{"formula": "Th3P4-type Th₃As₄", "xc": "HSE06", "calculated width of the largest electronic gap close to EF [eV]": 0.608, "calculated E_gap (HOMO-LUMO) [eV]": 0.608, "experimental value": "band gap = 0.43 eV (experimental value quoted from the Gmelin handbook)"}
{"formula": "In₂Ga₅Sb₇", "sg": "P1, no. 1", "case": "S atom occupying a Sb lattice site (site 5 of 7), 1 in every 14 substituted", "xc": "HSE06", "calculated width of the largest electronic gap close to EF [eV]": 0.223, "calculated E_gap (HOMO-LUMO) [eV]": 0.000}
{"formula": "ZnWO₄", "sg": "P2/c, no. 13", "xc": "HSEsol", "calculated width of the largest electronic gap close to EF [eV]": 4.417, "calculated E_gap (HOMO-LUMO) [eV]": 4.417}
{"formula": "stannite Cu₂HgGeS₄", "xc": "PBE0+SOC", "calculated width of the largest electronic gap close to EF [eV]": 1.865, "calculated E_gap (HOMO-LUMO) [eV]": 1.865, "experimental value": "Cu2HgGeS4 (high-temperature orthorhombic, Pmn21): band gap = 1.6 eV"}
{"formula": "Tl2ZnSnSe4", "sg": "I-42m", "xc": "HSE06", "calculated width of the largest electronic gap close to EF [eV]": 1.109, "calculated E_gap (HOMO-LUMO) [eV]": 1.109}
{"formula": "BaSn₂Te₃", "sg": "Pmc2₁, no. 26", "case": "neutral Ba-site vacancy, 24-atom simulation cell", "xc": "MS1", "calculated width of the largest electronic gap close to EF [eV]": 0.444, "calculated E_gap (HOMO-LUMO) [eV]": 0.000}
{"formula": "Al5P4Sb", "sg": "I-4", "case": "S substituting for P, 1 in 16", "xc": "PBEsol", "calculated width of the largest electronic gap close to EF [eV]": 1.260, "calculated E_gap (HOMO-LUMO) [eV]": 0.000}
{"formula": "BaNiO₃", "sg": "P6₃mc, no. 186", "case": "Hf atom occupying a Ba lattice site, 1 in every 6 substituted", "xc": "PBEsol", "calculated width of the largest electronic gap close to EF [eV]": 0.416, "calculated E_gap (HOMO-LUMO) [eV]": 0.000}
{"formula": "4H-ZnS", "case": "Ge atom occupying a Zn lattice site (site 2 of 2), 1 in every 16 substituted", "xc": "TASK", "calculated width of the largest electronic gap close to EF [eV]": 2.290, "calculated E_gap (HOMO-LUMO) [eV]": 2.290, "experimental value": "undoped ZnS (4H, P63mc): band gap = 3.85 eV"}
{"formula": "KFeTi₂O₆", "sg": "C2/c, no. 15", "case": "F atom occupying an O lattice site (site 3 of 3), 1 in every 24 substituted", "xc": "HISS", "remark": "not the ground state; doubtful", "calculated width of the largest electronic gap close to EF [eV]": 2.346}
{"formula": "Hg3Zn3Se2Te4", "sg": "Pmm2", "case": "neutral Zn-on-Hg antisite (site 2 of 3), 24-atom cell", "xc": "B3LYP", "calculated width of the largest electronic gap close to EF [eV]": 0.987, "calculated E_gap (HOMO-LUMO) [eV]": 0.987}
{"formula": "Cd₅HgS₃Se₃", "sg": "Cm, no. 8", "xc": "GW (G₀W₀@r²SCAN)", "calculated width of the largest electronic gap close to EF [eV]": 1.151, "calculated E_gap (HOMO-LUMO) [eV]": 1.151}
{"formula": "CdZn₃S₃Se", "sg": "P3m1, no. 156", "xc": "HSE12", "calculated width of the largest electronic gap close to EF [eV]": 2.840, "calculated E_gap (HOMO-LUMO) [eV]": 2.840}
{"formula": "K₂Ca₂SbBi", "sg": "P4mm, no. 99", "xc": "mTASK", "calculated width of the largest electronic gap close to EF [eV]": 3.249, "calculated E_gap (HOMO-LUMO) [eV]": 3.249}
{"formula": "inverse perovskite Sr₃GeO", "sg": "Pnma, no. 62", "case": "Sn atom occupying a Ge lattice site, 1 in every 8 substituted", "xc": "r²SCAN", "calculated width of the largest electronic gap close to EF [eV]": 0.553, "calculated E_gap (HOMO-LUMO) [eV]": 0.553}
{"formula": "AgNCO", "sg": "P2₁/m, no. 11", "case": "Ga atom occupying an Ag lattice site, 1 in every 8 substituted", "xc": "HSE06", "calculated width of the largest electronic gap close to EF [eV]": 4.020, "calculated E_gap (HOMO-LUMO) [eV]": 4.020}
{"formula": "ilmenite-type ZnSiO3", "sg": "R-3", "xc": "DD-RSH-CAM", "calculated width of the largest electronic gap close to EF [eV]": 7.869, "calculated E_gap (HOMO-LUMO) [eV]": 7.869}
{"formula": "Zn₃S₂Se", "sg": "P31m, no. 157", "case": "Sb atom occupying a Zn lattice site (next to 4 S), 5.56% Sb substitution", "xc": "PBEsol", "calculated width of the largest electronic gap close to EF [eV]": 1.417, "calculated E_gap (HOMO-LUMO) [eV]": 0.000}
{"formula": "Ag₂S", "sg": "Cmcm, no. 63", "case": "Cu atom occupying an Ag lattice site (6-fold site), 1 in every 16 substituted", "xc": "r²SCAN50", "calculated width of the largest electronic gap close to EF [eV]": 4.502, "calculated E_gap (HOMO-LUMO) [eV]": 4.502, "experimental value": "undoped Ag2S (P21/c): band gap = 1.0 eV (diffuse reflectance spectroscopy)"}
{"formula": "GeO", "case": "sheet", "xc": "HSE06", "calculated width of the largest electronic gap close to EF [eV]": 3.705, "calculated E_gap (HOMO-LUMO) [eV]": 3.705}
{"formula": "In₆GaP₅As₂", "sg": "Cm, no. 8", "case": "neutral antisite As on the P sublattice (site 4 of 5), 42-atom simulation cell", "xc": "HISS", "calculated width of the largest electronic gap close to EF [eV]": 1.000, "calculated E_gap (HOMO-LUMO) [eV]": 1.000}
{"formula": "Sr₂CuF₆", "sg": "Cmce, no. 64", "xc": "HSE06", "remark": "doubtful", "calculated width of the largest electronic gap close to EF [eV]": 5.527}
{"formula": "Pb₂AlTaO₆", "sg": "R3̄, no. 148", "xc": "DSH", "calculated width of the largest electronic gap close to EF [eV]": 4.176, "calculated E_gap (HOMO-LUMO) [eV]": 4.176}
{"formula": "CuBiMo₂O₈", "sg": "P1, no. 1", "xc": "DD-PBE0", "calculated width of the largest electronic gap close to EF [eV]": 1.700, "calculated E_gap (HOMO-LUMO) [eV]": 1.700}